MACE-MPA-0 (machine-learned potential) run on Co3NiSi8 (Cmmm), [010] axis strained uniaxially by -2% finished: volume per atom = 13.0 Å³ per atom
GFN1-xTB (tight binding) run on ordered W0.5Mo0.5S2 (R3m), under biaxial strain of +1.5% in the (0001) plane (remark: doubtful: it relaxed to a cell whose proportions differ from the given one's by over 8%) finished: m_e* = 0.80 m0
DFT (PBE) run on HfGeO4 (P-4m2) (remark: doubtful) finished: theoretical band gap E_g = 0.99 eV
PET-OMAD-S+D3(BJ) (machine-learned potential) run on NaH4BO4 (P21/c) finished: volume per atom = 8.2 Å³ per atom [measured: volume = 8.88 Å³/atom (diffraction)]
EAM (force field) run on TiMoCu2 (P4mm) (remark: doubtful: it relaxed to a cell whose proportions differ from the given one's by over 8%) finished: min. optical phonon freq. at Γ (imag. as negative) = 148.1 1/cm
DFT (PBEsol) run on ZrNb3O8 (C222), constrained to the ZrTi3O8 lattice finished: average nearest-neighbor distance ⟨d_NN⟩ = 1.942 Å, average Nb-site bond length (6 nearest neighbors) = 1.973 Å
DFT (LDA) run on CaB6 (Pm-3m) finished: volume per atom = 9.8 Å³ per atom [measured: volume = 10.21 Å³/atom (diffraction)]
SevenNet-0 (machine-learned potential) run on AgIn (P-6m2), +2% uniaxial deformation along [11-20], cell otherwise fixed finished: strain-induced change in total energy = 1.343 meV/atom, uniaxial stress (+ tensile, − compressive) = 0.969 GPa
GFN1-xTB (tight binding) run on W3NbS4Se4 (P-6m2) finished: density of states within about 0.4 eV of the Fermi energy = 0.323 states/eV per atom
DFT (PBE) run on CuSeS (Pca21), (001)-plane biaxial strain: +3%, cell clamped out of plane finished: theoretical band gap E_g = 0.00 eV [measured: unstrained CuSeS (phase not stated): band gap = 0 eV (a metal, no gap)]
GFN1-xTB (tight binding) run on ordered Ge0.1Si0.9 (Cm) finished: directional harmonic mean hole mass ⟨1/m_h*⟩⁻¹ = 0.282 m0
DFT (PBEsol) run on rock-salt YAs (Fm-3m) finished: isotropic Poisson ratio (VRH) = 0.232, longitudinal wave velocity of the polycrystalline aggregate = 5.201 km/s, transverse wave speed c_T in a polycrystalline solid = 3.072 km/s, Θ_D (elastic) = 352.4 K
rev-vdW-DF2 run on CdGeCS (Pmm2) finished: formation energy from the elements = 0.26 eV atom⁻¹
DFT (PBEsol) run on Ag2Cu3NiSn2 (Amm2), under biaxial strain of -2% in the (001) plane finished: density of states within about 0.2 eV of the Fermi energy = 0.371 states/eV per atom, half-trace of the in-plane stress tensor (compression negative) = -3.318 GPa
PBEsol0 run on Sc2AlN3 (P-3m1) finished: theoretical direct gap E_g,dir = 3.695 eV
PBE+D3(BJ) run on Al2B2N3Sb (R3m) finished: density = 4.497 g/cc, average nearest-neighbor distance ⟨d_NN⟩ = 1.790 Å, lattice constant a = 2.832 Å, unit cell dimension c = 38.18 Å, avg. 1NN shell distance (Sb site) = 2.395 Å
DFT (PBEsol) run on antifluorite Rb2O (Fm-3m) finished: volume per atom = 25.1 Å³ per atom [measured: volume = 25.52 Å³/atom (diffraction)]
DFT (r2SCAN) run on ordered Hf0.5Zr0.5O2 (Pc) finished: theoretical band gap E_g = 4.48 eV
GFN1-xTB (tight binding) run on GaN, under biaxial strain of -1.5% in the (11-20) plane (remark: without LO-TO splitting) finished: highest Γ-point phonon frequency = 481 1/cm [measured: unstrained GaN (P63mc): highest zone-centre phonon = 692 cm⁻¹ (300 K, inelastic x-ray scattering)]
DFT (r2SCAN) run on Zn3PAs (Cmme), at 16 GPa finished: largest P–ligand distance in the first coordination shell = 2.335 Å, volume change = -14.03 %
HSE06@PBE run on GaAlS3 (Cm) finished: theoretical band gap E_g = 2.22 eV
DFT (PBEsol) run on Cs2SnGeI6 (P4/m) finished: min. optical phonon freq. at Γ (imag. as negative) = -99.65 1/cm
SevenNet-0 (machine-learned potential) run on delafossite CuAlO2 (R-3m) finished: polycrystalline shear modulus in the Voigt-Reuss-Hill approximation = 70.27 GPa, modulus of elasticity (Hill average) = 184.4 GPa, elastic stiffness coefficient c11 = 252.0 GPa, elastic stiffness coefficient c12 = 73.59 GPa, elastic stiffness coefficient c13 = 90.39 GPa, elastic stiffness coefficient c33 = 556.1 GPa
DFT (PBEsol) run on TiMoN2 (P-6), [1-100] axis strained uniaxially by -1.5% finished: volume per atom = 10.1 Å³ per atom